Computed values

At the r2SCAN+U level, NiF3 (space group Imma) shows an E$_{form}$ of -1.8 eV atom⁻¹.
At the r2SCAN+U level, NaV$_4$O$_{10}$ (space group Pna2$_1$) (remark: the magnetic order is undecided) shows a max. atomic moment of 0.71 Bohr magnetons and a saturation magnetization of 0.07 T.
According to DFT-r2SCAN, KTlAl$_2$Se$_4$ (space group I422) has a high-frequency dielectric constant ε$_∞$ (r2SCAN) of 5.95.
At the DFT-HSE06 level, KY$_5$Ag$_4$O$_{10}$ (space group P$\bar{3}$m1) shows a theoretical E$_g$ of 3.9 eV.
At the vdW-DF-cx level, orthorhombic NaClO$_4$ (space group Cmcm) shows a magnetic moment of 0.0 μB per atom.
At the DFT-r2SCAN level, Mn$_2$CoSn (space group F$\bar{4}$3m) shows a magnetic moment of 0.0 μB per atom. Experimentally, it has a saturation moment per atom of 0.745 μB (polycrystal, 5 K, SQUID).
According to r2SCAN+rVV10, Ra$_2$SrI$_6$ (space group P$\bar{3}$m1) has an E$_{form}$ of -2.0 eV atom⁻¹.
According to r2SCAN+D4, BiIrOS2 (space group C2/m) has a theoretical E$_g$ of 0.9 eV.
At the r2SCAN+U level, beta-LiVO(AsO$_4$) shows a V/N of 11 A^3/atom. When it is measured, the volume is 11.39 Å³/atom (diffraction).
At the r2SCAN+U level, Na2Ba2V3F12 (space group P-3) shows an E$_{form}$ of -3.3 eV atom⁻¹.
At the r2SCAN+U level, Na₂CaMnCl₆ (space group R3̄, No. 148) (remark: the magnetic order is undecided) shows a max. atomic moment of 4.52 Bohr magnetons, a saturation magnetization of 0.23 T and a ferromagnetic stabilization energy relative to the lowest competing magnetic order of 0.0 meV per magnetic atom.
According to DFT-PBE, AgLaMn2O6 (space group Imma) has a max. atomic moment of 2.34 Bohr magnetons, a saturation magnetization of 0.00 T and a ferromagnetic stabilization energy relative to the lowest competing magnetic order of -16.3 meV per magnetic atom.
According to DFT-r2SCAN, VW4C5 (space group P-6m2) has an elastic shear modulus of 253 GPa and a Young's modulus of elasticity of 619 GPa.
At the DFT-r2SCAN level, Nb2IrAl3 (space group P63/mmc) shows a magnetic moment of 0.0 μB per atom.
At the DFT-r2SCAN level, K2MgCoF6 (space group Fm-3m) shows a max. atomic moment of 2.62 Bohr magnetons and a saturation magnetization of 0.00 T.
At the r2SCAN+U level, Cs$_5$Ni$_2$B$_3$O$_{10}$ (space group P2) shows a magnetic moment of 0.0 μB per atom.
According to DFT-r2SCAN, CrIrO$_4$ (space group P$\bar{4}$2$_1$m) has a ρ$_{calc}$ of 8.45 g/cm^3, a cohesive energy (E$_{coh}$) of 5.24 eV atom⁻¹ and a density of states at the Fermi energy of 0.41 per eV per atom.
According to PBEsol+DMFT at 600 K with U = 6.6 eV and a fixed double counting, ZrFe4As2 (space group P42/mnm) (u: 6.6, double counting: fixed, kelvin: 600) has a proportion of states on the magnetic ions at the poorer edge of the DMFT band gap, defined as 0 if the gap is absent or set by a broad band of 0.0 %.
According to DFT-r2SCAN, Rb2Pt3Au2 (space group R-3m) has an E$_{form}$ of -0.1 eV atom⁻¹.
At the r2SCAN+rVV10 level, BaFeN (space group P4/nmm) shows an E$_{form}$ of -0.3 eV atom⁻¹.
According to DFT-r2SCAN, Tl$_2$CuBeF$_6$ (space group Cmcm) has an E$_{form}$ of -2.4 eV atom⁻¹.
At the DFT-r2SCAN level, KTl (space group R$\bar{3}$) (nonmagnetic calculation) shows a ρ$_{calc}$ of 4.73 g/cm^3, a cohesive energy (E$_{coh}$) of 1.56 eV atom⁻¹ and a density of states at the Fermi energy of 0.431 per eV per atom.
According to DFT-r2SCAN, CrRhPt$_2$ (space group P3$_1$21) has a max. atomic moment of 2.90 Bohr magnetons, a saturation magnetization of 0.49 T, an absolute value of the spin polarization at E$_F$ of 39 % and a ferromagnetic stabilization energy relative to the lowest competing magnetic order of 10 meV per magnetic atom.
At the r2SCAN+rVV10 level, K$_2$NaGdCl$_6$ (space group I4/m) shows an E$_{form}$ of -2.4 eV atom⁻¹.
At the DFT-HSE06 level, Ba$_2$Fe$_2$O$_5$ (space group I$\bar{4}$2m) shows a theoretical E$_g$ of 3.0 eV.
At the DFT-r2SCAN level, CaF2-type FeSi$_2$ shows a ρ$_{calc}$ of 4.80 g/cm^3, a signed distance to the hull of all other phases (positive above) of 205 meV atom⁻¹, a cohesive energy (E$_{coh}$) of 4.75 eV atom⁻¹ and a density of states at the Fermi energy of 0.76 per eV per atom. Experiment gives FeSi2 (β, Cmce) a density of 4.93 g/cm³ (300 K).
According to DFT-r2SCAN, Er$_3$Au$_3$Sb$_4$ (space group I$\bar{4}$3d) has a V/N of 24 A^3/atom.
According to DFT-r2SCAN, KBaRuO$_4$ (space group C2/m) has a max. atomic moment of 1.40 Bohr magnetons and a ferromagnetic stabilization energy relative to the lowest competing magnetic order of -99 meV per magnetic atom.
According to DFT-r2SCAN, Zr2Mn2BeSn (space group Cmcm) has a max. atomic moment of 3.38 Bohr magnetons, a saturation magnetization of 0.00 T, an absolute value of the spin polarization at E$_F$ of 0.0 % and a ferromagnetic stabilization energy relative to the lowest competing magnetic order of -21 meV per magnetic atom.
According to DFT-r2SCAN, Mg2BN2Br (space group C2/m) has a V/N of 17 A^3/atom.
According to r2SCAN+U, Li$_4$V$_3$O$_8$ (space group P4$_3$32) has a V/N of 9 A^3/atom.
According to DFT-r2SCAN, Li$_5$RhO$_4$ (space group C2/m) has a ρ$_{calc}$ of 3.38 g/cm^3, a signed distance to the hull of all other phases (positive above) of 33 meV atom⁻¹ and a cohesive energy (E$_{coh}$) of 4.19 eV atom⁻¹.